Benchmark for CNSF5 (Pnma)

Volume. Calculations give 13.26 Å³/atom with r2SCAN+rVV10. In the lab it is 14.56 Å³/atom (diffraction).